formula & symmetry & system & method & result & experimental value \\
\hline
Al$_{2}$InP$_{2}$As & P3m1, No. 156 & - & DFT (r2SCAN) & length of lattice vector a 4.019 Å; unit cell dimension c 9.860 Å; theoretical density 3.681 g/cm^3; mean nearest-neighbor separation 2.422 Å & - \\
Hf2Nb3C2N3 & C2/m & - & DFT (PBEsol) & length of lattice vector a 10.51 Å; cell length b 3.149 Å; unit cell dimension c 7.712 Å; theoretical density 10.47 g/cm^3; mean nearest-neighbor separation 2.181 Å; ∠(a, c) of the conventional cell 119.3 deg & - \\
SnZrTe$_{4}$ & P3m1, No. 156 & under biaxial strain of -0.8% in the (0001) plane & PBE+D3(BJ) & length of lattice vector a 3.971 Å; unit cell dimension c 13.17 Å; theoretical density 6.647 g/cm^3; mean nearest-neighbor separation 2.916 Å; min. Te–1NN distance 2.901 Å; d$_{max}$ from Te to its first coordination shell 2.937 Å & - \\
ordered Sr$_{0.5}$Ca$_{0.5}$TiO$_{3}$ & I$\bar{4}$2m, No. 121 & - & DFT (LDA) & length of lattice vector a 5.356 Å; unit cell dimension c 7.757 Å; theoretical density 4.766 g/cm^3; mean nearest-neighbor separation 2.040 Å & - \\
Al$_{2}$CuCo & P4/mmm, No. 123 & at 6 gigapascals & DFT (PBEsol) & length of lattice vector a 2.824 Å; unit cell dimension c 5.842 Å; theoretical density 6.289 g/cm^3; mean nearest-neighbor separation 2.450 Å; mean distance d$_{avg}$ of the 8 nearest atoms from the Cu site 2.524 Å & - \\
Pb$_{2}$BaAs$_{2}$O$_{8}$ & P1, No. 1 & under biaxial strain of -2% in the (010) plane & DFT (PBEsol) & length of lattice vector a 5.493 Å; cell length b 5.815 Å; unit cell dimension c 7.464 Å; theoretical density 7.049 g/cm^3; mean nearest-neighbor separation 1.884 Å; min. Pb–1NN distance 2.341 Å & - \\
rhombohedral BaTiO3 & R3m & at 12 GPa & DFT (PBE) & length of lattice vector a 5.588 Å; unit cell dimension c 6.849 Å; theoretical density 6.273 g/cm^3; mean nearest-neighbor separation 2.085 Å; d$_{max}$ from Ba to its first coordination shell 2.829 Å; volume change -8.811 % & BaTiO3 (P4mm) at ambient pressure: density 6.017 g/cm³ (theoretical (fully dense) density); BaTiO3 (R3m) at ambient pressure: a = 5.656, c = 6.953 Å (diffraction) \\
Sc$_{2}$GeSiO$_{7}$ & Cm, No. 8 & under biaxial strain of +2.4% in the (010) plane & DFT (PBE) & length of lattice vector a 6.721 Å; cell length b 8.474 Å; unit cell dimension c 4.979 Å; theoretical density 3.634 g/cm^3; mean nearest-neighbor separation 1.773 Å; min. Si–1NN distance 1.633 Å & - \\